1. Cs3RbOI2 (Immm), -1% biaxial strain in the (001) plane: LDA volume 40.2 Å³ per atom
2. GaCrV2O6 (R3, #146): PBEsol volume 9.7 Å³ per atom
3. NiGe2 (C2/m, #12): PBEsol volume 14.8 Å³ per atom
4. GaCo6MgC2 (Fm-3m, #225): PBEsol volume 10.2 Å³ per atom
5. Ir3RuO8 (Immm, #71): SevenNet-l3i5 (machine-learned potential) volume 10.9 Å³ per atom
6. Mo2W (P-1, #2), at a pressure of 10 GPa: r²SCAN volume 15.3 Å³ per atom
7. Sn2NbS6 (C2/m, #12), ε_[001] = +1.5%, uniaxial: rev-vdW-DF2 volume 22.3 Å³ per atom
8. Al2Ga3P4Sb (R3m, #160): PBEsol volume 21.8 Å³ per atom
9. Rh3Hf2 (I4/mmm, #139): r²SCAN volume 16.5 Å³ per atom
10. C6H10Te6 (C2), at 6 GPa: r2SCAN+D3(BJ) volume 12.9 Å³ per atom
11. B4N3P (Amm2): PET-OMAD-S (machine-learned potential) volume 7.3 Å³ per atom
12. Cu5Ni2Ru (C2/m, #12): r²SCAN volume 11.6 Å³ per atom
13. NiSrTeO6 (P312, #149): MS1 volume 13.5 Å³ per atom
14. Cl (C2/m, #12): rev-vdW-DF2 volume 26.6 Å³ per atom [experimental value: Cl (Cmce): volume 27.53 Å³/atom (22 K, diffraction)]
15. AlGa3InSb5 (Cm, #8), ε_[1-100] = +1.5%, uniaxial: r²SCAN volume 30.5 Å³ per atom
16. B5PBi2Sb2 (Imm2, #44): r²SCAN volume 17.6 Å³ per atom